Benchmark for TlUF5 (P21/c)

Volume: expt.: 16.48 Å³/atom (diffraction) | calculated: r²SCAN+U 16.42 Å³/atom